{"formula": "chalcopyrite magnesium germanium phosphide", "xc": "DFT (PBEsol)", "average volume per atom [Å³/atom]": 21.9}
{"formula": "NbTa₂C₂Si", "sg": "I4mm, tetragonal", "xc": "r2SCAN meta-GGA", "remark": "doubtful: it includes the strain energy of another functional's geometry", "ΔHf [eV atom⁻¹]": -0.39}
{"formula": "PtSnSe₄", "case": "freestanding sheet, same cell size and shape as SnPtS₄", "xc": "DFT (PBE)", "ionization energy [eV]": 5.27}
{"formula": "SnHfSr₂O₆", "sg": "I4/m, tetragonal", "case": "+2% strain applied along the [110] axis", "xc": "WC", "average volume per atom [Å³/atom]": 13.6}
{"formula": "S", "sg": "P3221", "case": "-0.75% biaxial strain in the (0001) plane", "xc": "PET-OMAD-S+D3(BJ) (machine-learned potential)", "average volume per atom [Å³/atom]": 20.5, "lab value": "unstrained S (Fddd): volume = 25.76 Å³/atom (298 K, diffraction)"}
{"formula": "Sn₃SrBa₂O₉", "sg": "P-3m1, trigonal", "xc": "MACE-MPA-0 (machine-learned potential)", "Voigt–Reuss–Hill shear modulus [GPa]": 83.12, "Hill Young's modulus EH [GPa]": 206.8, "ν_VRH": 0.244, "polycrystalline P-wave velocity [km/s]": 6.083, "polycrystalline transverse sound velocity [km/s]": 3.540, "Debye temperature ΘD from the average sound velocity [K]": 480.7}
{"formula": "SnZn₂Hg", "sg": "F-43m, cubic", "case": "at p = 1 GPa", "xc": "PET-OMat-S (machine-learned potential)", "average volume per atom [Å³/atom]": 21.3}
{"formula": "Ge₂Au₂Te₅", "sg": "P3m1, trigonal", "case": "P3m1 site ordering, fraction of unlike pairs = 14%", "xc": "r2SCAN meta-GGA", "mean density of states in a window of roughly ±0.4 eV centred on EF [states/eV per atom]": 0.387}
{"formula": "La2MnSnO6", "sg": "C2/m", "case": "+2% uniaxial strain along [100]", "xc": "DFT (PBEsol)", "lattice constant a [Å]": 10.18, "b [Å]": 5.646, "unit-cell parameter c [Å]": 5.734, "mass per unit volume [g/cm^3]": 6.788, "mean nearest-neighbour (NN) spacing [Å]": 2.131, "d_min(Sn–first shell) [Å]": 2.072}
{"formula": "Zr₃HfO₈", "sg": "Amm2, orthorhombic", "case": "biaxially strained by -2% in the (001) plane", "xc": "PET-MAD-S 1.6+D3(BJ) (machine-learned potential)", "average volume per atom [Å³/atom]": 10.8}
{"formula": "WSnTe₄", "sg": "P-6m2, hexagonal", "case": "ε_biax = +3% in the (0001) plane, all other strains zero", "xc": "rev-vdW-DF2", "mean nearest-neighbour (NN) spacing [Å]": 2.931, "d_min(W–first shell) [Å]": 2.780, "maximum distance from W to its first-shell neighbors [Å]": 2.780}
{"formula": "manganese telluride", "sg": "Cmc2₁, orthorhombic", "xc": "BLYP+U", "magnetic moment [μB per atom]": 0.00}